Computed values

Task: estimate the r2SCAN+SOC result for monoclinic NiRb4O4 (C2/m).
Answer: largest single-site spin moment (m_max) 0.962 Bohr magnetons and maximum absolute local orbital moment 0.084 Bohr magnetons

Q: What does B3LYP give for triclinic C6H23N3NiO7S (P-1)?
A: The largest single-site spin moment (m_max) is 1.674 Bohr magnetons.

Task: estimate the AM05 result for SrReF6 (R-3m) (on the lattice of BaReF6).
Answer: largest single-site spin moment (m_max) 1.429 Bohr magnetons

When Fe2Sr3O4Cl2 (I4/mmm) is measured, the ordered moment is 2.82 μB (for Fe).
Q: What does HSEsol give for tetragonal Fe2Sr3O4Cl2 (I4/mmm)?
A: The largest single-site spin moment (m_max) is 3.687 Bohr magnetons.